Ti7Cl16 (Pnnm): calculated and measured properties

### Volume
| source | value | notes |
|---|---|---|
| expt. | 21.57 Å³/atom | diffraction |
| r2SCAN+rVV10 | 20.83 Å³/atom | calculated |

### Density
| source | value | notes |
|---|---|---|
| expt. | 2.96 g/cm³ | orthorhombic, single crystal |
| r2SCAN+rVV10 | 3.13 g/cm³ | calculated |